r2SCAN meta-GGA predicts that Na4GaICl4 (space group C2/m) has a highest Γ-point phonon frequency of the simulation cell of 197.3 cm⁻¹ and an alloy formation enthalpy from the C2/m parent compounds Na4GaI5 and Na4GaCl5 of 27.37 meV/atom.
DFT (PBEsol) gives PdNiP (space group P-62m, hexagonal) (remark: doubtful: it relaxed to a cell whose proportions differ from the given one's by over 8%) an average DOS within approximately ±0.2 eV of the Fermi level of 0.649 states/eV per atom.
HSE06 hybrid DFT predicts that BiAlCa2O6 (space group I4/m, tetragonal) has an E_form of -2.30 eV atom⁻¹.
DFT (PBEsol) predicts that AgLuSSe (space group R-3m, rhombohedral) has a K0 of 74 GPa.
r2SCAN meta-GGA predicts that VAgBaRbSe4 (space group I-4, tetragonal) has a net spin moment of 0.12 Bohr magnetons per atom.
vdW-DF-cx predicts that BiFeO3 (space group R-3c) (remark: doubtful) has a volume per atom of 11.4 Å3/atom. Experiment gives BiFeO3 (R3c) a volume of 12.47 Å³/atom (295 K, diffraction).
SevenNet-0+D3(BJ) (machine-learned potential) gives GaInLu3N5 (space group Imm2, orthorhombic) a volume per atom of 12.3 Å3/atom.
DD-RSH-CAM gives Sn2CN4 (space group Aea2, orthorhombic) ([001] axis strained by +2.4%, remaining dimensions unchanged) a calculated Eg^dir of 3.798 eV.
HSE06 hybrid DFT gives InAgAu4 (space group C2/m, monoclinic) ([001] axis strained by +1.6%, remaining dimensions unchanged) a lowest ω_opt(Γ) (< 0 if imaginary) of 37.42 cm⁻¹.
r2SCAN meta-GGA gives AgAuYCa (space group F-43m, cubic) a resistivity ρ at 300 K of 15.7 μΩ cm.
DFT (PBEsol) gives TiZnCu2S4 (space group I-42m, tetragonal) a C33 of 105.0 GPa, a C44 of 23.29 GPa, a Poisson's ratio (Voigt–Reuss–Hill average) of 0.396, a longitudinal sound speed in the polycrystalline material of 5.250 km s⁻¹, a transverse sound velocity vt of the polycrystalline aggregate of 2.179 km s⁻¹ and a Debye temperature ΘD from the average sound velocity of 278.3 K.
r2SCAN+D4 gives ordered BaSe0.25Te0.75 (space group Pmmm, orthorhombic) (remark: without LO-TO splitting) a highest-frequency Γ mode without LO–TO splitting of 123 cm⁻¹.